DFT results

[HISS] tetragonal intermetallic Mo2Ag2NiAl3 [P4mm]: calculated electronic band gap = 0.00 eV
[HISS] trigonal intermetallic TaNb2MoCo8 [P3m1], at a pressure of 10 GPa (remark: doubtful: the cell isn't fully relaxed): calculated electronic band gap = 0.00 eV
[DFT-PBEsol] tetragonal uranium antimonide USb2 [P4/nmm], +1% axial strain in the [100] direction: calculated electronic band gap = 0.00 eV [experimental value: unstrained USb2 (P4/nmm): band gap = 0 eV (a metal, no gap)]
[MN15-L] tetragonal silver niobium tungsten oxide AgNbWO6 [P-42_1m] (remark: doubtful: the result may owe much to the strain of another method's geometry): calculated electronic band gap = 2.88 eV
[WC] Cu2CdSiSe2Te2 [C2]: calculated electronic band gap = 0.26 eV
[DFT (r2SCAN)] L12 PtNi3, +2% (111) biaxial strain, out-of-plane dimension fixed: calculated electronic band gap = 0.00 eV
[DFT-PBEsol] tetragonal intermetallic MnMo [P4/nmm] (remark: not the ground state): calculated electronic band gap = 0.00 eV
[WC] hexagonal indium selenide In2Se [P6_3/mmc]: calculated electronic band gap = 0.00 eV
[r2SCAN0] tetragonal manganese beryllium selenide MnBeSe2 [P-4m2], ↑↑ spin arrangement: calculated electronic band gap = 2.83 eV
[HISS] Nb3WAl2B2 [P3m1]: calculated electronic band gap = 0.00 eV
[hybrid DFT (HSE06)] hexagonal GaPO4 [P6_222]: calculated electronic band gap = 6.50 eV [experimental value: GaPO4 (P3121): band gap = 7.1 eV]
[DFT (LDA)] rhombohedral cobalt rhodium chloride CoRhCl6 [R-3], at a pressure of 6 GPa: calculated electronic band gap = 0.00 eV
[HSE12s] tetragonal cobalt boride Co2B [I4/mcm], at a pressure of 2.5 GPa (remark: doubtful: the cell isn't fully relaxed): calculated electronic band gap = 0.00 eV [experimental value: Co2B (I4/mcm) at ambient pressure: band gap = 0 eV (a metal, no gap)]
[SCAN+rVV10] triclinic C8H8ClNO6 [P-1], at a pressure of 6 GPa: calculated electronic band gap = 2.39 eV
[evGW@r2SCAN] monoclinic zirconium molybdenum tungsten oxide ZrMoWO8 [Cm], at a pressure of 6 GPa: calculated electronic band gap = 5.38 eV
[r2SCAN+D3(BJ)] trigonal Ga4Al4Se7S [P3m1], at a pressure of 4.5 GPa: calculated electronic band gap = 1.03 eV
[DFT-PBEsol] orthorhombic mercury cadmium tin sulfide HgCd2SnS4 [Cmmm], at the lattice parameters of HgPb2SnS4: calculated electronic band gap = 0.00 eV
[hybrid DFT (HSE06)] tetragonal titanium germanide TiGe2 [I4/mmm]: calculated electronic band gap = 0.00 eV [experimental value: TiGe2 (Fddd): band gap = 0 eV (metallic, no gap)]
[HISS] monoclinic intermetallic Ca3LaRh4Sn8 [Cm]: calculated electronic band gap = 0.00 eV
[vdW-DF-cx] monoclinic intermetallic MoCu3RuNi3 [Cm]: calculated electronic band gap = 0.00 eV
[PBEsol0] S [C2/c], at 8 GPa: calculated electronic band gap = 3.22 eV [experimental value: S (Fddd) at ambient pressure: band gap = 2.65 eV (298 K)]
[DFT (r2SCAN)] tetragonal intermetallic Fe5Co2Ni [I4/mmm], biaxial ε_∥ = +1%, (001) plane: calculated electronic band gap = 0.00 eV
[hybrid DFT (HSE06)] rhombohedral Ge3Bi2Te6 [R-3m]: calculated electronic band gap = 0.97 eV [experimental value: band gap = 0.24 eV (0 K, intrinsic conductivity against temperature)]
[AM05] orthorhombic intermetallic PdPb [Cmcm]: calculated electronic band gap = 0.00 eV